{"formula": "SiC (silicon carbide)", "sg": "Imm2", "lab value": "SiC (R3m): volume 10.33 Å³/atom (diffraction)", "xc": "GFN1-xTB (tight binding)", "volume [Å³ per atom]": 11.5}
{"formula": "defect chalcopyrite HgAl2Te4", "xc": "DFT-PBEsol", "volume [Å³ per atom]": 31.6}
{"formula": "Pt3PdSi4", "sg": "Pm", "case": "(010)-plane biaxial strain: +2.25%", "xc": "PET-OMAD-S (machine-learned potential)", "volume [Å³ per atom]": 15.0}
{"formula": "MgIn2HfO6", "sg": "P-3m1", "case": "under uniaxial strain of +1.5% in the [11-20] direction", "xc": "PET-MAD-S 1.6 (machine-learned potential)", "volume [Å³ per atom]": 12.7}
{"formula": "MnFePtNi", "sg": "P4mm", "case": "(110)-plane biaxial strain: -0.8%", "xc": "MACE-MPA-0 (machine-learned potential)", "volume [Å³ per atom]": 13.2}
{"formula": "TiCoNiAl", "sg": "P4mm", "xc": "DFT (r2SCAN)", "volume [Å³ per atom]": 12.4}
{"formula": "paraelectric lithium tantalate", "case": "at a pressure of 4 GPa", "lab value": "LiTaO3 (R3c) at ambient pressure: volume 10.57 Å³/atom (293 K, diffraction)", "xc": "PET-OMat-S (machine-learned potential)", "volume [Å³ per atom]": 10.6}
{"formula": "Hf2S2SeTe", "sg": "Cm", "xc": "DFT (LDA)", "volume [Å³ per atom]": 23.3}
{"formula": "NiPdGeSi", "sg": "Pmn21", "xc": "revPBE", "volume [Å³ per atom]": 14.8}
{"formula": "TaNbMo2", "sg": "C2/m", "xc": "DFT-PBEsol", "volume [Å³ per atom]": 16.3}
{"formula": "Co2AgTi", "sg": "P-6m2", "xc": "DFT-PBE", "volume [Å³ per atom]": 14.0}
{"formula": "Sn5Ge3Si2", "sg": "Cm", "xc": "DFT-PBEsol", "volume [Å³ per atom]": 28.3}